DFT results

r2SCAN+rVV10 gives Bi$_{2}$GeMg (R3m) a magnetic moment per atom of 0.00 μB per atom.
r2SCAN gives Al$_{2}$F$_{11}$HK$_{2}$Mg$_{2}$O(001) surface (P2$_{1}$2$_{1}$2$_{1}$) an E$_{surf}$ of 0.56 J/m2.
r2SCAN gives BeCN$_{2}$ (Cmc2$_{1}$) (temperature: 300) a c-axis lattice thermal conductivity at room temperature from the Boltzmann transport equation with r2SCAN of 140.14 W m-1 K-1.
r2SCAN+rVV10 gives LaMnSbTe(100) surface (P4/nmm) an E$_{surf}$ of 0.75 J/m2.
r2SCAN gives manganese iron germanide (Mn$_{2}$Fe$_{3}$Ge) (P6$_{3}$/mmc) (remark: the magnetic order is undecided) a largest atomic magnetic moment of 3.71 μ_B, a magnetisation μ$_{0M}$ of 2.11 T, an abs(P(E$_{F}$)) of 14 % and a ferromagnetic stabilization energy relative to the lowest competing magnetic order of 3 meV per magnetic atom.
r2SCAN+rVV10 gives MgPSSc(102) surface (Pnma) an E$_{surf}$ of 1.00 J/m2.
r2SCAN+rVV10 predicts that intermetallic Cu$_{2}$Bi (Fm$\bar{3}$m) has a density ρ of 9.48 g/cm3, a cohesive energy of the solid of 3.20 eV/atom and an electronic DOS g(E$_{F}$) of 0.351 per eV per atom.
r2SCAN+rVV10 predicts that I$_{7}$ScTe (P$\bar{1}$) has an average volume per atom of 39.9 Å³/atom.
r2SCAN gives AgCuN$_{2}$S$_{2}$Zr$_{2}$ (Pm) a K$_{0}$ of 109 GPa.
r2SCAN predicts that D03 Fe3Ga (Fm-3m) has a largest atomic magnetic moment of 2.71 μ_B, a magnetisation μ$_{0M}$ of 1.84 T, an abs(P(E$_{F}$)) of 72 % and a ferromagnetic stabilization energy relative to the lowest competing magnetic order of 113 meV per magnetic atom. Measurements on it find an ordered moment of 1.7 μB (for Fe).
r2SCAN predicts that manganese boride (Mn$_{7}$B$_{3}$) (P6$_{3}$mc) has a computed bandgap of 0.00 eV.
r2SCAN, of the electrons alone, at long wavelengths gives cesium strontium iodide (CsSrI$_{3}$) (Cmcm) a refraction index of 1.770 and a birefringence Δn of 0.016.
r2SCAN+U gives zinc iron gallium oxide (Zn$_{7}$FeGaO$_{10}$) (R3m) a largest atomic magnetic moment of 3.73 μ_B, a magnetisation μ$_{0M}$ of 0.00 T and a ferromagnetic stabilization energy relative to the lowest competing magnetic order of -261 meV per magnetic atom.
r2SCAN+rVV10 predicts that S$_{2}$SeZn$_{3}$ (P3$_{1}$) has a computed bandgap of 2.33 eV.
PBEsol+DMFT at 600 K with a fixed double counting gives intermetallic Hf$_{4}$Mn$_{2}$In$_{5}$ (P2/m) a relative DMFT spectral weight of the magnetic ions at the poorer gap edge (taken as 0 for no gap or a gap set by a wide band) of 0.00 %.
HSE06 fit to orders, Monte Carlo gives cobalt iron vanadium oxide (CoFe$_{3}$V$_{2}$O$_{10}$) (C2) (transition: Néel) a T_N from exchange constants fitted to HSE06 energies of spin configurations of 238 K.
r2SCAN predicts that Cu2MoO3 (P4mm) has a density ρ of 5.70 g/cm3, an energy relative to the most stable decomposition products of 51 meV atom⁻¹, a cohesive energy of the solid of 4.99 eV/atom and an electronic DOS g(E$_{F}$) of 0.15 per eV per atom.
r2SCAN predicts that magnesium chromium sulfide (MgCr$_{3}$S$_{4}$) (C2/c) has a magnetic moment per atom of 0.00 μB per atom.
r2SCAN gives intermetallic Ba$_{3}$ScRhBi$_{4}$ (P$\bar{4}$m2) an average volume per atom of 35.7 Å³/atom.
r2SCAN+U predicts that magnesium palladium vanadium oxide (MgPdV$_{2}$O$_{6}$) (C2/m) has an average volume per atom of 12.1 Å³/atom.
r2SCAN+rVV10 predicts that hexagonal LiSbZn has an elastic shear modulus of 33 GPa and a Young's modulus of 81 GPa.
r2SCAN gives niobium germanide (NbGe$_{5}$) (P2$_{1}$/c) an E$_{f}$ of -0.09 eV/atom.
PBEsol predicts that intermetallic ScZrNi$_{2}$ (Fm$\bar{3}$m) has an E$_{f}$ of -0.44 eV/atom.
r2SCAN+rVV10 gives Al$_{2}$BeSe$_{3}$Te (P1) an E$_{f}$ of -0.85 eV/atom.
r2SCAN+U gives copper titanium oxide (CuTiO$_{2}$) (C2/m) a computed bandgap of 0.00 eV.
r2SCAN gives titanium ruthenium oxide (Ti$_{2}$RuO$_{6}$) (P$\bar{3}$1m) an average volume per atom of 10.2 Å³/atom.
r2SCAN gives the (131) facet of niobium vanadium sulfide (NbV$_{2}$S) (Cmcm) an E$_{surf}$ of 2.05 J/m2.
r2SCAN+DMFT at 600 K with a fixed double counting, paramagnetic predicts that MgTi7O12 (C2/c) (double counting: fixed, bands: r2scan, kelvin: 600) has a computed paramagnetic-phase band gap from dynamical mean-field theory of 0.0 eV, a maximum persistent local moment μ$_{loc}$ (one Cartesian component, paramagnetic DMFT) of 0.74 μ_B and a largest equal-time local moment ⟨m_z²⟩^(1/2) from dynamical mean-field theory (DMFT) of 1.36 μ_B.
r2SCAN+rVV10 predicts that cobalt titanium sulfide (Co$_{3}$TiS$_{5}$) (P$\bar{3}$m1) has a density ρ of 4.80 g/cm3, an energy relative to the most stable decomposition products of 27 meV atom⁻¹, a cohesive energy of the solid of 4.75 eV/atom and an electronic DOS g(E$_{F}$) of 0.25 per eV per atom.
HSE06 predicts that barium selenide (BaSe) (Cmcm) has a computed minimum direct band gap of 2.58 eV. Measurements on BaSe (NaCl type, Fm-3m) find a smallest direct gap of 3.66 eV (single crystal, 2 K, direct gap at X point).
r2SCAN predicts that tantalum ruthenium boride (TaRu$_{3}$B) (Pm$\bar{3}$m) has an average volume per atom of 13.2 Å³/atom.
r2SCAN+rVV10 gives ordered ZnZr$_{0.5}$Ti$_{0.5}$Te$_{3}$ (Pm) an E$_{f}$ of -0.75 eV/atom.